{"compound": "rhombohedral antimony", "space_group": "R3̄m, No. 166", "system": "+1% isotropic strain within the (112̄0) plane", "observed": "unstrained Sb (R-3m): volume = 29.99 Å³/atom (78 K, diffraction)", "method": "SevenNet-l3i5 (machine-learned potential)", "volume [A^3/atom]": 32}